Calculated properties

At the r²SCAN level, La2Cu2Au3 (C2/m) (at 2 GPa) shows a unit cell dimension a of 10.11 angstrom, a unit-cell edge length b of 4.156 angstrom, a lattice parameter c of 7.292 angstrom, a D_calc of 11.55 g/cc, a mean nearest-neighbour (NN) spacing of 2.775 angstrom and a minimum first-shell distance around Cu of 2.705 angstrom.
According to r²SCAN, Y2Au3Si (Pmm2) (+1.5% biaxial strain in the (100) plane) has a unit cell dimension a of 3.536 angstrom, a unit-cell edge length b of 4.449 angstrom, a lattice parameter c of 8.111 angstrom, a D_calc of 10.37 g/cc, a mean nearest-neighbour (NN) spacing of 2.748 angstrom and a minimum first-shell distance around Au of 2.513 angstrom.
At the HSE06+D3 level, C2H10N2O5 (P2_12_12) (+0.8% biaxial strain in the (100) plane) shows a unit cell dimension a of 7.861 angstrom, a unit-cell edge length b of 10.34 angstrom, a lattice parameter c of 3.725 angstrom, a D_calc of 1.559 g/cc, a mean nearest-neighbour (NN) spacing of 1.096 angstrom and a minimum first-shell distance around H of 0.984 angstrom. Measurements on C2H10N2O5 (P21212) find a = 8.017, b = 10.309, c = 3.735 Å (diffraction, on the paper's own axes).
According to r²SCAN, Ta5Mo (Cmmm) has a unit cell dimension a of 4.642 angstrom, a unit-cell edge length b of 13.98 angstrom, a lattice parameter c of 3.264 angstrom, a D_calc of 15.68 g/cc, a mean nearest-neighbour (NN) spacing of 2.803 angstrom and a minimum first-shell distance around Mo of 2.766 angstrom.
At the HSE06 level, Ag3InAl2Se6 (I-4) shows a unit cell dimension a of 6.052 angstrom, a lattice parameter c of 33.89 angstrom, a D_calc of 5.170 g/cc and a mean nearest-neighbour (NN) spacing of 2.483 angstrom.
According to r²SCAN, Ga5Al2N7 (Imm2) (Imm2 order with 29% unlike pairs) has a unit cell dimension a of 3.158 angstrom, a unit-cell edge length b of 22.12 angstrom, a lattice parameter c of 4.464 angstrom, a D_calc of 5.333 g/cc and a mean nearest-neighbour (NN) spacing of 1.920 angstrom.
According to PBEsol, Heusler PrAg2In (remark: not the ground state) has a unit cell dimension a of 7.013 angstrom, a D_calc of 9.080 g/cc and a mean nearest-neighbour (NN) spacing of 3.037 angstrom. In the lab, PrAg2In (Fm-3m) shows a = 7.075 Å.
At the r2SCAN+D3(BJ) level, Ta4Te7S (Pm) (+3% biaxial strain in the (001) plane) shows a unit cell dimension a of 6.489 angstrom, a unit-cell edge length b of 3.748 angstrom, a lattice parameter c of 13.50 angstrom, a D_calc of 8.459 g/cc, a mean nearest-neighbour (NN) spacing of 2.718 angstrom and a minimum first-shell distance around Ta of 2.455 angstrom.
At the r²SCAN level, Sn6Ge7Pb3 (Pm) shows a unit cell dimension a of 7.647 angstrom, a unit-cell edge length b of 4.398 angstrom, a lattice parameter c of 14.63 angstrom, a D_calc of 6.218 g/cc, a mean nearest-neighbour (NN) spacing of 2.644 angstrom and a β (conventional cell) of 90.25 deg.
According to r2SCAN+rVV10, SrGe2P2 (R-3m) (+0.75% uniaxial strain along [0001]) has a unit cell dimension a of 3.872 angstrom, a lattice parameter c of 25.34 angstrom, a D_calc of 4.465 g/cc, a mean nearest-neighbour (NN) spacing of 2.618 angstrom, a minimum first-shell distance around Ge of 2.514 angstrom and a first-shell Ge bond distance (max.) of 2.514 angstrom.
According to PBEsol, ZrSiC2 (P3m1) (+1% biaxial strain in the (0001) plane) has a unit cell dimension a of 3.338 angstrom, a lattice parameter c of 22.09 angstrom, a D_calc of 4.467 g/cc, a mean nearest-neighbour (NN) spacing of 1.978 angstrom, a minimum first-shell distance around Zr of 2.101 angstrom and a first-shell Zr bond distance (max.) of 2.247 angstrom.
At the r²SCAN level, Cu3BiO6 (Cmmm) shows a unit cell dimension a of 6.753 angstrom, a unit-cell edge length b of 9.810 angstrom, a lattice parameter c of 3.367 angstrom, a D_calc of 7.380 g/cc and a mean nearest-neighbour (NN) spacing of 1.913 angstrom.
At the HSE06 level, Mg2BeCd3Te6 (P3m1) shows a unit cell dimension a of 4.504 angstrom, a lattice parameter c of 22.29 angstrom, a D_calc of 4.923 g/cc, a mean nearest-neighbour (NN) spacing of 2.724 angstrom, a minimum first-shell distance around Mg of 2.774 angstrom and a first-shell Mg bond distance (max.) of 2.799 angstrom.
At the PBEsol level, Hf2Ir2Co2GaAl (P-4m2) (-1.6% biaxial strain in the (001) plane) shows a unit cell dimension a of 4.270 angstrom, a lattice parameter c of 6.292 angstrom, a D_calc of 13.84 g/cc, a mean nearest-neighbour (NN) spacing of 2.646 angstrom, a minimum first-shell distance around Ir of 2.640 angstrom and a first-shell Ir bond distance (max.) of 2.663 angstrom.
At the r²SCAN level, Mn6Fe3Co2Ni (Cm) (+0.5% biaxial strain in the (001) plane) shows a unit cell dimension a of 8.948 angstrom, a unit-cell edge length b of 7.339 angstrom, a lattice parameter c of 8.518 angstrom, a D_calc of 9.137 g/cc, a mean nearest-neighbour (NN) spacing of 2.384 angstrom and a minimum first-shell distance around Ni of 2.416 angstrom.
At the HSE06 level, BeAg2GeS4 (I-4) shows a unit cell dimension a of 5.667 angstrom, a lattice parameter c of 9.868 angstrom, a D_calc of 4.460 g/cc and a mean nearest-neighbour (NN) spacing of 2.241 angstrom.
At the r²SCAN level, Ti2V2C3 (C2/m) (-1.5% biaxial strain in the (001) plane) shows a unit cell dimension a of 9.922 angstrom, a unit-cell edge length b of 2.979 angstrom, a lattice parameter c of 5.157 angstrom, a D_calc of 5.241 g/cc, a mean nearest-neighbour (NN) spacing of 2.030 angstrom and a minimum first-shell distance around C of 1.990 angstrom.
According to r2SCAN+rVV10, 2H graphite (C) has a unit cell dimension a of 2.457 angstrom, a lattice parameter c of 6.650 angstrom, a D_calc of 2.294 g/cc, a mean nearest-neighbour (NN) spacing of 1.419 angstrom, a minimum first-shell distance around C of 1.419 angstrom and a first-shell C bond distance (max.) of 1.419 angstrom. In experiments on C (P63/mmc), a = 2.46, c = 6.708 Å (2H graphite) and the density is 3.52 g/cm³ (hexagonal diamond (lonsdaleite, 2H), theoretical density from lattice constants).
According to r²SCAN, VMo3B4 (Pm) has a unit cell dimension a of 4.474 angstrom, a unit-cell edge length b of 3.054 angstrom, a lattice parameter c of 5.865 angstrom, a D_calc of 7.918 g/cc and a mean nearest-neighbour (NN) spacing of 2.055 angstrom.
According to r²SCAN, Hf3Ta2NbN6 (P3m1) has a unit cell dimension a of 3.037 angstrom, a lattice parameter c of 16.59 angstrom, a D_calc of 13.46 g/cc and a mean nearest-neighbour (NN) spacing of 2.215 angstrom.
According to r²SCAN, MnCoPdAu6 (Cm) has a unit cell dimension a of 8.949 angstrom, a unit-cell edge length b of 4.032 angstrom, a lattice parameter c of 8.570 angstrom, a D_calc of 15.77 g/cc, a mean nearest-neighbour (NN) spacing of 2.796 angstrom and a β (conventional cell) of 107.2 deg.
According to HSE06+D3, β-TeO2 (Pbca) (at 8 GPa) has a unit cell dimension a of 4.857 angstrom, a unit-cell edge length b of 5.603 angstrom, a lattice parameter c of 11.71 angstrom, a D_calc of 6.652 g/cc, a mean nearest-neighbour (NN) spacing of 1.911 angstrom and a minimum first-shell distance around Te of 1.903 angstrom. In the lab, TeO2 (Pbca) shows a = 5.464, b = 5.607, c = 12.035 Å (diffraction, on the paper's own axes). In the lab, TeO2 (orthorhombic, Pbca) at ambient pressure shows a density of 5.9 g/cm³ (298 K).
At the r²SCAN level, YPt2Sn (P63/mmc) (+3% uniaxial strain along [1-100]) shows a unit cell dimension a of 4.616 angstrom, a lattice parameter c of 9.038 angstrom, a D_calc of 12.17 g/cc, a mean nearest-neighbour (NN) spacing of 2.801 angstrom, a minimum first-shell distance around Y of 2.992 angstrom and a first-shell Y bond distance (max.) of 3.062 angstrom.
According to HSE06, LiLu2NbO6 (P2_1/c) (+0.8% biaxial strain in the (010) plane) has a unit cell dimension a of 5.297 angstrom, a unit-cell edge length b of 5.479 angstrom, a lattice parameter c of 9.510 angstrom, a D_calc of 7.663 g/cc, a mean nearest-neighbour (NN) spacing of 2.024 angstrom and a minimum first-shell distance around Lu of 2.179 angstrom.